DFT results

| crystal | space group | system | method | average volume per atom [Å³/atom] | measured |
|---|---|---|---|---|---|
| ordered PbS0.2Te0.8 | R-3m | (11-20)-plane biaxial strain: +1.5% | PET-OMat-S (machine-learned potential) | 34 | - |
| C8H8N18O8 | P-1 | (001)-plane biaxial strain: +1% | HSE06+D3 | 10 | unstrained C8H8N18O8 (P-1): volume 10.31 Å³/atom (85 K, diffraction) |
| Mn2Co3Si | P6_3/mmc | - | PET-OMat-S (machine-learned potential) | 12 | - |
| LaCoPb6 | P4/mmm | - | PET-OMat-S (machine-learned potential) | 30 | - |
| Fe5Pt4Ni | P4/mmm | -0.75% uniaxial strain along [001] | EAM (force field) | 12 | - |
| HfAuB4 | P6/mmm | - | mBEEF | 10 | - |
| zinc-blende beryllium sulfide | F-43m | (111)-plane biaxial strain: -0.75% | DFT-PBEsol | 14 | - |
| Sr3HfSnO7 | I4mm | - | DFT-r2SCAN | 14 | - |
| NiRuF6 | P312 | - | MACE-MPA-0 (machine-learned potential) | 12 | - |
| Mn2Fe3Ni2 | I4mm | - | MEAM (force field) | 12 | - |
| ordered Ga0.5Al0.5Bi | P6_3mc | - | rev-vdW-DF2 | 30 | - |
| RbRaF6 | Pm-3 | - | PET-MAD-S 1.6 (machine-learned potential) | 16 | - |
| BaPd2Sb2 | I4/mmm | - | MACE-MPA-0 (machine-learned potential) | 25 | - |
| K2BaSnI6 | R3 | - | PET-OMat-S+D3(BJ) (machine-learned potential) | 47 | - |
| Cr8Ir | I4/mmm | under uniaxial strain of -3% in the [001] direction | DFT-PBEsol | 11 | - |
| NiAs-type AuSn | - | - | PBEsol+D3(BJ) | 22 | volume 22.35 Å³/atom (diffraction) |
| W2RuPt9 | P4/mmm | - | HISS | 15 | - |
| La2Cu2O5 | Pbam | (001)-plane biaxial strain: +2.4% | DFT-r2SCAN | 13 | unstrained La2Cu2O5 (Pbam): volume 12.44 Å³/atom (10 K, diffraction) |
| Mn2P2O7 | P21/c | - | DFT-PBEsol | 11 | Mn2P2O7 (C2/m): volume 11.45 Å³/atom (diffraction) |
| PbZn4S3Se2 | Imm2 | - | DFT-r2SCAN | 23 | - |
| RhNiZnGa | F-43m | - | DFT (LDA) | 12 | - |
| niobium diselenide | P6_3/mmc | under uniaxial strain of -1.5% in the [1-100] direction | rev-vdW-DF2 | 21 | unstrained NbSe2 (P-6m2): volume 21.56 Å³/atom (diffraction) |
| ordered Li0.5Na0.5BiTe2 | Imma | Imma ordering, 62% unlike pairs | SevenNet-l3i5 (machine-learned potential) | 31 | - |
| Cd2RhAl3 | R-3m | at 10 gigapascals | HSEsol | 15 | - |